intermetallic SrRhZn (P6̄m2, No. 187) was studied in PET-OMat-S (machine-learned potential), where its cell volume per atom equals 24 Å³/atom. K₂AgSbO₄ (I4̄, No. 82) was studied in HSE06, where its cell volume per atom equals 19 Å³/atom. Within optB88-vdW, the cesium lithium indium chloride Cs₂LiInCl₆ (Fm3̄m, No. 225) is found to have a cell volume per atom of 28 Å³/atom. Experimentally, Cs2LiInCl6 (R-3m) has a volume of 28.02 Å³/atom (diffraction). intermetallic La₂Rh₃Au (R3̄m, No. 166) was studied in HSE06, where its cell volume per atom equals 19 Å³/atom. intermetallic Ta₇Pt (I4/mmm, No. 139) (-1% [100] uniaxial strain) was studied in BLYP, where its cell volume per atom equals 18 Å³/atom. Ti2Se (P63/mmc) was studied in TM, where its cell volume per atom equals 17 Å³/atom. In experiments on Ti2Se (Pnnm), the volume is 16.46 Å³/atom (diffraction). intermetallic Ti₄AgZn (P4/mmm, No. 123) was studied in HSE03, where its cell volume per atom equals 17 Å³/atom. Within revTPSS, LiCa2NTe (P4/mmm) is found to have a cell volume per atom of 20 Å³/atom. Within PBEsol, KInO2 (R-3m) is found to have a cell volume per atom of 14 Å³/atom. AgCuCdSiTe₄ (I4̄, No. 82) ((110) in-plane biaxial strain of +1%) was studied in CAM-B3LYP+SOC, where its cell volume per atom equals 31 Å³/atom. the indium gallium aluminum nitride InGaAl₂N₄ (C2/m, No. 12) (pressure: 8 GPa) was studied in PBEsol, where its cell volume per atom equals 9 Å³/atom. rock-salt GaN (Fm3̄m, No. 225) was studied in GFN1-xTB (tight binding), where its cell volume per atom equals 11 Å³/atom. Measurements on GaN (P63mc) find a volume of 11.52 Å³/atom (diffraction). ordered Ta₀.₅Nb₀.₅Co₃ (Fm3̄m, No. 225) ((110) in-plane biaxial strain of +3%) was studied in HSE06, where its cell volume per atom equals 12 Å³/atom. LaMn2AlGaC (P4mm) was studied in r2SCAN (remark: doubtful), where its cell volume per atom equals 16 Å³/atom. the aluminum tungsten oxide Al₆WO₁₂ (R3̄, No. 148) (pressure: 2 GPa) was studied in r2SCAN, where its cell volume per atom equals 9 Å³/atom. Within BLYP, the platinum zinc germanide Pt₂Zn₂Ge (P3̄m1, No. 164) (remark: doubtful: it relaxed to a cell whose proportions differ from the given one's by over 8%) is found to have a cell volume per atom of 18 Å³/atom.